DFT results

stannite Cu2CdSnSe4 (I-42m), Mn substituting for Sn, 1 in 4; DFT (r2SCAN); lattice constant a 5.831 Å; lattice constant c 11.39 Å; mean distance from the doped site to its 4 nearest neighbours 2.468 Å; change in volume per atom -1.538 %
tetragonal AcOBr (actinium oxybromide) (P4/nmm, no. 129); DFT (r2SCAN); lattice constant a 4.308 Å; lattice constant c 7.598 Å; density 7.607 g/cm³; mean distance to the nearest neighbour 2.793 Å; mean distance from Br to its 18 nearest neighbours 3.733 Å; vs experiment: a = 4.27, c = 7.4 Å (PbFCl type, X-ray diffraction), density 7.9 g/cm³ (tetragonal, 298 K)
MgNiO2 (Pmmm), Mn substituting for Ni, 1 in 8; DFT (r2SCAN); lattice constant a 2.966 Å; lattice constant b 2.967 Å; lattice constant c 4.188 Å; mean distance from the doped site to its 6 nearest neighbours 2.127 Å; change in volume per atom 1.215 %
tetragonal Ag12Zn3Ga (P4/mmm, no. 123); DFT (r2SCAN); lattice constant a 4.089 Å; lattice constant c 15.88 Å
cubic TiIrCoAl (F-43m, no. 216), Fe dopant on an Ir site (Fe_{Ir}), 1/8 substitution; DFT (r2SCAN); lattice constant a 5.965 Å; mean distance from the doped site to its 8 nearest neighbours 2.524 Å; change in volume per atom -1.299 %
Ti2AlN (P63/mmc), Sb substituting for Ti, 1 in 16; DFT (r2SCAN); lattice constant a 2.982 Å; lattice constant c 13.98 Å; mean distance from the doped site to its 3 nearest neighbours 2.628 Å; change in volume per atom 3.029 %
Sr2CaI6, Se dopant on an I site (Se_{I}) (next to 2 Ca and 1 Sr) in a sheet, 1/18 substitution; hybrid DFT (HSE06); lattice constant a 4.783 Å; lattice constant b 24.34 Å; height between the outermost atoms 3.685 Å; mean distance from the doped site to its 3 nearest neighbours 2.977 Å; change in area per atom 0.256 %
tetragonal PdTl2 (I4/mcm, no. 140); DFT (r2SCAN); lattice constant a 6.790 Å; lattice constant c 5.866 Å; density 12.65 g/cm³; mean distance to the nearest neighbour 2.924 Å; shortest distance between two atoms 2.924 Å; vs experiment: a = 6.712, c = 5.748 Å (diffraction)
α-Cr5Al8, Ge dopant on an Al site (Ge_{Al}) (next to 9 Al and 3 Cr), 1/16 substitution; DFT (r2SCAN) (remark: doubtful); lattice constant a 13.06 Å; lattice constant c 7.855 Å; mean distance from the doped site to its 12 nearest neighbours 2.688 Å; change in volume per atom 0.337 %
tetragonal Mg12InSn3 (P4/mmm, no. 123); DFT (r2SCAN); lattice constant a 4.458 Å; lattice constant c 17.83 Å
Hg2ZnSTe2 (P3m1), Al substituting for Hg (next to 4 Te), 1 in 8; DFT-PBEsol; lattice constant a 4.352 Å; lattice constant c 10.60 Å; mean distance from the doped site to its 4 nearest neighbours 2.642 Å; change in volume per atom -0.540 %
ZnSnPSb (I212121), Se substituting for P, 1 in 8; DFT (r2SCAN); lattice constant a 6.014 Å; lattice constant b 6.033 Å; lattice constant c 12.03 Å; mean distance from the doped site to its 4 nearest neighbours 2.671 Å; change in volume per atom 1.641 %
In5AlP6 (C2), Ge substituting for P (site 3 of 3), 1 in 18; DFT (r2SCAN); lattice constant a 13.06 Å; lattice constant b 5.831 Å; lattice constant c 8.283 Å; mean distance from the doped site to its 4 nearest neighbours 2.560 Å; change in volume per atom 0.715 %
palmierite-type strontium orthovanadate, Al dopant on a vanadium site (Al_{V}), doped with 12.5% aluminum; DFT (r2SCAN); lattice constant a 5.615 Å; lattice constant c 20.13 Å; change in volume per atom 0.263 %
Sc4RuInGa2 (R-3m); DFT (r2SCAN); lattice constant a 4.752 Å; lattice constant c 23.17 Å
HfRu2FeC (P2/m); DFT (r2SCAN); lattice constant a 3.834 Å; lattice constant b 4.054 Å; lattice constant c 4.054 Å